Computed values

indium gallium aluminum arsenide (InGa3Al2As6) (space group C2), (100) face, 18.2 Å slab by HISS+SOC -> calculated smallest direct gap 1.712 eV
HfZr2S3Te3 (space group P1), sheet, number of layers: 2 by HSE06+D3(BJ) (remark: doubtful) -> calculated smallest direct gap 0.522 eV
magnesium nickel oxide (MgNiO3) (space group Pnma), (001) face, 9.7 Å slab by HSE -> calculated smallest direct gap 1.326 eV
MgPbSSe (space group P-6m2) by r²SCAN -> calculated smallest direct gap 1.444 eV
Pb4SnSSe4 (space group I4/m), (100) face, 9.5 Å slab by r²SCAN -> calculated smallest direct gap 1.195 eV
GeO2 (space group C2/m), (001) face, 10.5 Å slab by GGA-PBEsol -> calculated smallest direct gap 2.570 eV; vs experiment: bulk GeO2 (rutile, P42/mnm): band gap = 4.6 eV (single crystal, spectroscopic ellipsometry)
Ba2SeTe (space group P4/mmm), (110) face, 10.1 Å slab by HSE -> calculated smallest direct gap 2.582 eV
lead cadmium tin telluride (PbCdSn2Te4) (space group C2/m), (010) face, 6.6 Å slab by HSE -> calculated smallest direct gap 0.480 eV
Sn2Se3 (space group Pnma), (010) surface, 6.0 Å film by HSE (remark: doubtful: the cells may differ in a second way, such as a distortion that only some of them made, so their differences needn't come from the stated change) -> calculated smallest direct gap 2.094 eV
magnesium cadmium zinc sulfide (MgCd2ZnS4) (space group R3m), (11-20) face, 4.0 Å slab by HSE -> calculated smallest direct gap 3.284 eV
scandium indium sulfide (ScInS2) (space group P63/mmc), (11-20) face, 7.3 Å slab by HSEsol -> calculated smallest direct gap 2.035 eV
magnesium cadmium zinc selenide (Mg2CdZnSe4) (space group P3m1), (11-20) face, 4.2 Å slab by HSE -> calculated smallest direct gap 3.663 eV
bismuth indium telluride (BiInTe3) (space group P21/m) by r2SCAN+D3(BJ) -> calculated smallest direct gap 0.499 eV
TaSiC2 (space group Cm), (010) face, 6.5 Å slab by HSE (remark: doubtful) -> calculated smallest direct gap 0.536 eV
GeSc2Te4 (space group I-4m2) by GGA-PBEsol (remark: doubtful: the gap is so narrow that the bands may be crossed or inverted) -> calculated smallest direct gap 0.091 eV
LaAgSeTe (space group R-3m), (11-20) face, 9.5 Å slab by HISS -> calculated smallest direct gap 2.619 eV
BaCuBSe3 (space group C2/m), (001) face, 14.1 Å slab by HISS+SOC -> calculated smallest direct gap 2.176 eV
UB2O6 (space group C2), sheet, 1-layer by HSE06+D3(BJ) -> calculated smallest direct gap 4.974 eV
HgGa4Sb4Te (space group R3m), (11-20) face, 8.7 Å slab by optPBE-vdW -> calculated smallest direct gap 0.827 eV
gallium aluminum antimonide (GaAlSb2) (space group Pmn21), (100) face, 4.3 Å slab by GW (G0W0 from r2SCAN) -> calculated smallest direct gap 2.731 eV
barium magnesium iron hydride (BaMg2FeH8) (space group P-3m1) by HISS -> calculated smallest direct gap 4.519 eV
indium aluminum selenide (InAlSe2) (space group P-1) by HSE -> calculated smallest direct gap 1.389 eV
titanium tin platinum selenide (Ti2SnPtSe8) (space group C2/m), sheet, number of layers: 2 by r2SCAN+SOC -> calculated smallest direct gap 0.590 eV
cesium barium iodide (Cs2BaI4) (space group C2/m), (001) face, 9.3 Å slab by LDA -> calculated smallest direct gap 3.296 eV
CaBiO2Cl (space group P21/m), (010) surface, 8.2 Å film by LDA -> calculated smallest direct gap 3.223 eV
Rb2PdBr4Cl2 (space group I4/mmm) by rev-vdW-DF2 -> calculated smallest direct gap 0.719 eV
CsGeBiBr6 (space group P312), (11-20) surface, 10.9 Å film by GGA-PBEsol -> calculated smallest direct gap 2.705 eV
tetragonal zircon BiVO4 (space group I41/amd) by HISS+SOC -> calculated smallest direct gap 4.054 eV
RbBS2 (space group R-3c), (10-10) face, 7.6 Å slab by HISS+SOC -> calculated smallest direct gap 4.233 eV
GeSbTe3 (space group R-3), sheet, 1-layer by HISS -> calculated smallest direct gap 1.838 eV
potassium thallium chloride (KTlCl2) (space group R3m), (11-20) face, 4.3 Å slab by HSE -> calculated smallest direct gap 4.735 eV
scheelite-type ScVO4 (space group I41/a), (001) surface, 13.2 Å film by HSE -> calculated smallest direct gap 4.100 eV; vs experiment: bulk ScVO4 (I41/amd): optical gap = 3.49 eV (77 K, lowest band of the luminescence excitation spectrum)